Simulation summary

Q: What does MACE-MPA-0 (machine-learned potential) give for SiSn [Fm-3m]?
A: The total-energy difference E − E_P-3m1 is 170.8 meV atom⁻¹.

Task: estimate the SevenNet-0 (machine-learned potential) result for rock-salt PbTe [Fm-3m].
Answer: V/N 35.4 Å³/atom
When PbTe (Fm-3m) is measured, the volume is 33.90 Å³/atom (diffraction).